Simulation summary

When InTi7Si8O28 in No. 5 is calculated with r2SCAN+U, the density is 3.79 g/cc.

We ran r2SCAN meta-GGA on orthorhombic scandium(III) molybdate and found that its cell volume per atom is 18.2 Å³/atom.

When Fe6Zn2C in Fm-3m is calculated with r2SCAN meta-GGA, the site magnetic moment (max.) is 2.48 μ_B, the magnetisation μ0M is 1.69 T, the magnitude of the spin polarisation of the Fermi-level density of states is 44 % and the energy of the lowest non-ferromagnetic order relative to the ferromagnetic state is 36 meV per magnetic atom.

We ran the study of a defect (r2SCAN, against HSE06's band edges) on Cu(i) in Cu2CdGeSeS3 in No. 8 and found that its defect formation energy at mid-gap under the most favorable growth conditions is 1.46 eV and its midgap interstitial formation energy E_form relative to the elemental phase is 1.11 eV.

We ran r2SCAN meta-GGA on the (151) surface of Nb2B3 in Cmcm and found that its surface formation energy is 2.74 J m⁻².

When BaBi2O4 in C2/m is calculated with the RPA on parting layers (on PBEsol's orbitals, with r2SCAN+rVV10's spacing and relaxation), the exfoliation energy per unit area at the RPA level is 15.6 meV/Å².

When a Ti2NbMo2(001) slab in No. 139 is calculated with the study of adsorption in HSE06+D4 (starting from r2SCAN's structures), the O* adsorption energy ΔE_ads (hybrid DFT, HSE06+D4) is -2.536 eV.

We ran r2SCAN meta-GGA on a Ba3CaSn2O6(0001) slab in No. 164 and found that its ionization potential (IP) is 3.62 eV.

When the (111) surface of CuGa5Se8 in C2 is calculated with r2SCAN meta-GGA (remark: may be polar), the surface formation energy is 0.48 J m⁻².

We ran r2SCAN+D4 on beta-gallium monosulfide in No. 194 and found that its E_f is -0.78 eV/atom. In the lab, it shows a formation enthalpy of -196 kJ/mol.

When HfNbB2 in Amm2 is calculated with RPA on RPBE's orbitals, for r2SCAN+rVV10's lowest face, the surface energy in the random phase approximation is 2.82 J m⁻².

When a Ta2V3Si3(211) slab in No. 72 is calculated with r2SCAN meta-GGA, the surface formation energy is 2.62 J m⁻².

We ran r2SCAN0 on Ba7Sr8PrO16 in No. 166 and found that its cell volume per atom is 18.6 Å³/atom.

We ran r2SCAN meta-GGA on a SrAuIn2(130) slab in No. 63 and found that its workfunction is 3.37 eV.

When Ba2TmNbO6 in Fm-3m is calculated with r2SCAN+rVV10 (remark: 4f moments left out), the magnetic moment is 0.00 μB per atom.

When La16InGa15O48 in R-3 is calculated with HSE06 hybrid DFT, the cell volume per atom is 11.9 Å³/atom.

When C(i) in Ti2GeSi3 in No. 20 is calculated with DFT-LDA, the binding energy for single-C insertion is -2.20 eV, the V(host + one C atom) − V(host) is 2.5 Å^3 and the change in total cell magnetisation on addition of one carbon atom is 0.00 μ_B.

When pavonite (AgBi3S5) is calculated with HSE06 hybrid DFT, the computed minimum direct band gap is 1.12 eV and the bandgap calculated with spin–orbit coupling (SOC) is 0.60 eV. When it is measured, the band gap is 0.6 eV (polycrystal, 295 K, diffuse reflectance absorption edge).

We ran r2SCAN meta-GGA on the (121) surface of Ag16Mg8Ge7O28(CO4) in I-4 and found that its surface formation energy is 0.99 J m⁻².

When potassium gadolinium double molybdate (KGdMo2O8) in No. 60 is calculated with r2SCAN meta-GGA (remark: the magnetic order is undecided), the magnetic moment is 0.00 μB per atom.

When LuAl3C3 in No. 194 is calculated with r2SCAN meta-GGA, the magnetic moment is 0.00 μB per atom.

When TiNb3S6 in No. 182 is calculated with r2SCAN meta-GGA, the density is 4.73 g/cc, the decomposition energy ΔEd (compound minus competing phases) is -38 meV atom⁻¹, the atomisation energy per atom is 5.64 eV/atom and the DOS at EF is 0.04 per eV per atom.

When Hf3Fe2Si3 in No. 63 is calculated with r2SCAN meta-GGA, the degree of elongation of the equilibrium particle shape is 1.03, the flatness of the Wulff construction is 1.191, the percentage of total facet area from the dominant form in the equilibrium morphology is 26 %, the area-weighted mean surface energy from the Wulff construction is 2.14 J m⁻², the energy of formation of a 5 nm nanocrystal is -0.440 eV/atom and the sphericity (Wulff construction) is 0.94.

When Co7Ge8NbTe8 in No. 1 is calculated with r2SCAN meta-GGA, the bulk elastic modulus is 104 GPa.